Computed values

Crystal; Symmetry; Case; Theory; Remark; Result; experiment
ZrCrV4C2; Amm2; 1 + 1 superlattice; AM05; -; calculated band gap E_g 0.0 eV; -
SiZr2; P4/nmm; -; DFT (PBEsol); -; volume per atom 19 Å^3/atom; SiZr2 (I4/mcm): volume 19.29 Å³/atom (diffraction)
B2 AlIr; Pm-3m; -; SCAN; -; volume per atom 13 Å^3/atom; -
Nb2GaC; R3m; -; DFT (PBEsol); -; DOS near E_F (about ±0.4 eV) 0.358 states/eV per atom; -
BiNbTi; P4/nmm; -; DFT (PBEsol); doubtful: the average over energy may be far from the value at the Fermi level itself, and can even change the other way; DOS near E_F (about ±0.4 eV) 0.706 states/eV per atom; -
alpha-Ti; P63/mmc; -; PET-MAD-S 1.6 (machine-learned potential); -; volume per atom 17 Å^3/atom; volume 17.64 Å³/atom (diffraction)
Sr2Zn2In4SnPb; P4mm; 1 + 1 superlattice; hybrid DFT (HSE06); doubtful: it includes the strain energy of another functional's geometry; formation energy per atom -0.3 eV/atom; -
BaN4Sn2Sr; P222_1; (2,2) superlattice; hybrid DFT (HSE06); -; m_h* (harmonic average over directions) 1.134 m₀; -
AlSiP; P3m1; -; hybrid DFT (HSE06); -; volume per atom 20 Å^3/atom; -
BaKSb; P6_3/mmc; -; HSEsol; -; "m_h* (harmonic average over directions) 0.183 m₀; Hill-averaged shear modulus G_H 14.94 GPa; aggregate Young's modulus Y (VRH) 37.58 GPa; elastic stiffness constant C11 47.04 GPa; elastic stiffness constant C12 26.17 GPa; elastic stiffness constant C13 9.75 GPa"; -
CaH6MgSr; P3m1; (1,1) superlattice; DFT (PBEsol); doubtful; CBM effective mass 0.45 m₀; -
Al3Pt3Ti2; R-3m; (2,2) superlattice; DFT (PBEsol); doubtful: the average over energy may be far from the value at the Fermi level itself, and can even change the other way; DOS near E_F (about ±0.4 eV) 0.627 states/eV per atom; -